First-principles data

When RuIrO5 [Cmcm] is calculated with r2SCAN+rVV10, the formation enthalpy is -0.84 eV per atom. We ran r2SCAN+U+rVV10 on monoclinic Fe2OCl4 [No. 11] and found that its density is 3.22 g/cm3. We ran r2SCAN+U on hexagonal cadmium iron vanadium oxide CdFe4V2O12 [No. 194] and found that its volume is 12.2 Å^3/atom. When the trigonal lithium iron aluminum hydride LiFeAlH6 (10-10) surface [No. 159] (no spin) is calculated with r2SCAN, the ionization energy is 4.03 eV. We ran r2SCAN on orthorhombic iron beryllium silicide FeBeSi [No. 43] and found that its K0 is 218 GPa. We ran r2SCAN on rhombohedral Fe2CoBe7Al2 intermetallic [No. 166] and found that its maximum magnetic moment on an individual atom is 2.36 μB, its net magnetization is 0.40 T, its absolute DOS spin polarization at EF is 8 % and its lowest energy among non-FM spin configurations, referenced to FM is 13 meV per magnetic atom. When CaAg2WS4 [P-1] is calculated with r2SCAN, the density is 5.67 g/cm3, the E_hull (compound itself excluded from the hull) is 44 meV atom⁻¹ and the cohesive energy is 4.41 eV per atom. As measured, CuFeO2 (delafossite, rhombohedral, R-3m) has a saturation moment per atom of 1.25 μB (powder, in a saturating field, 8 K, pulsed-field magnetization). When orthorhombic cuprous ferrite [No. 26] is calculated with HSE06, the net magnetization is 0.00 Bohr magnetons per atom. As measured, WS2 (P63/mmc) has a band gap of 1.4 eV (layered van der Waals crystal, 300 K, ionic liquid-gated ambipolar transistor transfer curves). When 2H-tungsten disulfide is calculated with HSE06, the calculated bandgap is 1.57 eV. We ran an optimally tuned hybrid (PBE-based) on trigonal cadmium tantalum oxide Cd4Ta2O9 [No. 165] and found that its tuned short-range exact-exchange mixing parameter is 23.2 % and its spatial spread of the Wannier orbital on which the hybrid functional is tuned is 1.55 Å². We ran r2SCAN on monoclinic Gd2GeO5 [No. 14] (remark: not an altermagnet, but too close in energy to one to be ranked) and found that its current spin polarization along the optimal direction is 0.00 %, its largest altermagnetic band splitting is 0.00 eV and its mean altermagnetic spin-splitting energy ⟨ΔE⟩ is 0.000 eV. We ran the RPA on formation and cohesion (on r2SCAN's orbitals) on CaMgCu4 [F-43m] and found that its ΔEf^RPA is -0.12 eV per atom and its cohesive energy E_coh from ACFDT-RPA is 2.78 eV per atom. We ran r2SCAN+rVV10 on triclinic gold molybdenum telluride Au4MoTe4 [No. 2] and found that its density is 10.77 g/cm3, its E_hull (compound itself excluded from the hull) is 84 meV atom⁻¹, its cohesive energy is 3.53 eV per atom and its density of states at the Fermi level is 0.23 per eV per atom. We ran r2SCAN on rhombohedral calcium beryllium phosphide CaBe5P4 [No. 160] and found that its formation enthalpy is -0.53 eV per atom. We ran r2SCAN+rVV10 on orthorhombic gold bismuth sulfide Au4Bi2S [No. 63] and found that its calculated bandgap is 0.00 eV. When Nb2VO7 [Cm] is calculated with r2SCAN+U+rVV10, the formation enthalpy is -2.79 eV per atom. When orthorhombic molybdenum pentoxide [No. 66] is calculated with r2SCAN+U, by a search for non-collinear orders, the net magnetic moment (non-collinear calculation) is 0.00 μB per formula unit. When trigonal scandium vanadium nitride Sc2VN3 [No. 164] is calculated with r2SCAN, the volume is 10.4 Å^3/atom. We ran r2SCAN+rVV10 on triclinic NiAs2S4 [No. 2] and found that its volume is 22.1 Å^3/atom. We ran r2SCAN on orthorhombic zinc zirconium nitride ZnZrN [No. 51] and found that its formation enthalpy is -1.26 eV per atom. When rhombohedral ordered FeGe0.2Si0.8 [No. 166] is calculated with r2SCAN, under hydrostatic pressure, the bulk modulus K under hydrostatic loading is 188 GPa. When rhombohedral Na2Co(CO3)2 [No. 148] is calculated with r2SCAN+U, the volume is 10.4 Å^3/atom. When tetragonal BaFe2GeSe6 [No. 130] is calculated with r2SCAN, the calculated smallest direct band-gap energy Eg,dir is 1.13 eV. When tetragonal Mn5Pd4Ga3 intermetallic [No. 123] is calculated with r2SCAN, the shear modulus μ is 56 GPa and the E is 145 GPa.